Simulation summary

C₁₄H₁₈O₁₂S₂Zn (010) surface (No. 2), top layer H (out of H₃O), then O, H, H₂O (out of H₃O) and H, from the bulk band edges by HSE06 => EA 2.14 eV
Li3RhH6 (Pnma), (001) surface, ending in H over half a plane of Li and 2 H, from the bulk band edges by r2SCAN => EA 2.71 eV
Ba4PtTi2O10 (Cmce), (100) surface, ending in half a plane of O over 2 O and Ba4PtTi2O4, from the bulk band edges by HSE06 => EA 2.28 eV
Ba₄RuIr₂O₁₀ (010) surface (No. 36), top layer 2 O, then 2 Ba and RuIrO₂, from the bulk band edges by r2SCAN => EA 2.09 eV
Ca2ZrSi4O12 (P21/m), (001) surface, ending in 2 O over 2 Zr, from the bulk band edges by r2SCAN => EA 2.02 eV
MgSc₂O₄ (100) surface (No. 227), top layer half a layer of Mg, then Sc₂O₄, from the bulk band edges by r2SCAN => EA 1.71 eV
CaLa₂Se₄ (100) surface (No. 122), top layer half a layer of Se, then La, 2 Se and 2 La, from the bulk band edges by r2SCAN+rVV10 => EA 2.87 eV
Na₅H₂₉I₂O₂₄ (101) surface (No. 2), top layer 3 H, then H, from the bulk band edges by r2SCAN+rVV10 => EA 3.56 eV
rock-salt SrTe (Fm-3m), (210) surface, ending in half a plane of SrTe over SrTe, from the bulk band edges by HSE06 => EA 2.48 eV [experimental value: SrTe (Fm-3m): electron affinity 2.4 eV (temperature dependence of conductivity and thermionic emission)]
W(PO4)F (C2/c), (11-1) surface, ending in O over P, from the bulk band edges by r2SCAN+U => EA 7.18 eV
hexagonal antiperovskite Ba₃SbN (112̄0) surface, top layer Ba, then BaSbN, from the bulk band edges by r2SCAN+rVV10 => EA 1.11 eV
BaNd₂PtO₅ (100) surface (No. 127), top layer Nd, then 2 O, from the bulk band edges by r2SCAN (remark: 4f levels left out) => EA 0.56 eV
Cu₂ZnSnS₄ (110) surface (No. 121), top layer Cu₂S₂, then ZnSnS₂, from the bulk band edges by r2SCAN => EA 5.36 eV
PbSnTe₂ (0001) surface (No. 166), top layer half a layer of Pb, then Te, from the bulk band edges by HSE06 => EA 3.19 eV
PbAl₂O₄ (100) surface (No. 40), top layer PbO, then AlO, from the bulk band edges by HSE06 => EA 1.80 eV
Zn₃Te₂Se (133̄) surface (No. 9), top layer Zn, then Zn₄Te₄Se₂, from the bulk band edges by HSE06 => EA 3.55 eV
alpha-PrB₃O₆ (101̄) surface, top layer 2 O, then B, from the bulk band edges by r2SCAN (remark: 4f levels left out) => EA 0.77 eV
Ba₂SiTe₂Se₂ (011) surface (No. 11), top layer BaTe, then Se, from the bulk band edges by HSE06 => EA 2.42 eV
SrAlB₃O₇ (010) surface (No. 67), top layer B, then O, from the bulk band edges by HSE06 => EA 1.96 eV
SrSiS₃ (100) surface (No. 12), top layer Sr, then 2 S, from the bulk band edges by HSE06 => EA 3.00 eV
LiCrSi2O6 (P21/c), (100) surface, ending in half a plane of O over O, Si, Si, O, 2 O and LiCr, from the bulk band edges by r2SCAN+U => EA 3.72 eV
SrLa₂RhO₆ (101̄) surface (No. 14), top layer O, then O, O and La, from the bulk band edges by r2SCAN => EA 3.55 eV
In₂SiF₆ (010) surface (No. 69), top layer 2 F, then In₂SiF₂, from the bulk band edges by r2SCAN+rVV10 => EA 3.79 eV
Ag₃SbO₄ (100) surface (No. 91), top layer Ag, then Ag and Sb, from the bulk band edges by HSE06 => EA 5.28 eV
MnAlCrO₄ spinel (001) surface (No. 74), top layer half a layer of Mn, then 2 O and 2 Cr, from the bulk band edges by HSE06 => EA 1.34 eV
Rb₂CuBr₃ (013) surface (No. 62), top layer 2 Br, then RbBr, from the bulk band edges by HSE06 => EA 2.20 eV
CsMgH₃ (101̄1) surface (No. 166), top layer CsH, then Cs, from the bulk band edges by HSE06 => EA 0.16 eV
W₂SeS₃ (0001) surface (No. 187), top layer S, then W, S and Se, from the bulk band edges by r2SCAN+rVV10 => EA 4.18 eV
Cu₂CdGeSe₃S (010) surface (No. 8), top layer CuSe, then CuSe, from the bulk band edges by r2SCAN => EA 5.31 eV
Al₂GeO₅ (010) surface (No. 63), top layer 2 O, then 2 Al, from the bulk band edges by HSE06 => EA 3.52 eV
MgAl₂SiN₄ (110) surface (No. 121), top layer N, then 2 Al, from the bulk band edges by HSE06 => EA 2.56 eV
alpha-quartz GeO₂ (011̄1) surface, top layer O, then GeO, from the bulk band edges by r2SCAN => EA 5.94 eV